formula  space group  case  method  remark  result  measured
ordered Sr₀.₅Ca₀.₅ZrAl₄  R3m  Zr-site Ti (TiZr) (next to 12 Al, 1 Ca and 3 Zr), 1-in-8 replacement  PET-OMat-S (machine-learned potential)  -  substitution energy 0.76 eV  -
LiI  -  (001) film, about 15 Å thick, with Cu for the outermost Li  GGA-PBEsol  -  electron affinity 4.40 eV  -
osbornite (titanium nitride)  -  (1 1 0) face, 6.0-Å-thick slab  GGA-PBE  -  electronic DOS in a window of about ±0.2 eV centered on the Fermi energy 0.558 states/eV per atom  -
Pt₃AuBi₂Sn₂ intermetallic  P3m1  -  PET-MAD-S 1.6 (machine-learned potential)  doubtful: the cell and its end members may not have kept one structure  mixing enthalpy with respect to P6̄m2 Pt₂BiSn and P6̄m2 Au₂BiSn -1.355 meV/atom  -
ordered MoS₁.₂₅Se₀.₇₅  P3m1  Se-site Sb (SbSe) (site 3 of 3), 1-in-9 replacement  PBE+D3(BJ)  -  cell parameter a 3.197 Å; c 24.72 Å; doped-site bond distance d_avg, averaged over the 3 nearest neighbours 2.776 Å; change in average atomic volume 0.421 %  -
γ-germanium nitride  -  -  GGA-PBEsol  -  cell parameter a 8.233 Å  a = 8.213 Å (powder, X-ray diffraction)
Cu  Fm-3m  (110) surface, 7.5 Å film  GGA-PBE  -  workfunction 4.24 eV  work function = 4.7 eV (fcc, (110) face)
ordered Mg₀.₅Zn₀.₅O  R3̄m  neutral Zn vacancy (VZn), 52-atom supercell, referenced to the pure elements  DFT-LDA  doubtful: it includes the strain energy of another functional's geometry  defect formation enthalpy ΔHf 5.18 eV  -